DFT results

DFT-PBE gives WC-type tantalum(III) nitride (+2.25% axial strain in the [1-100] direction) a V/N of 11.1 Å3/atom. Experimentally, unstrained TaN (P-6m2) has a volume of 10.78 Å³/atom (diffraction).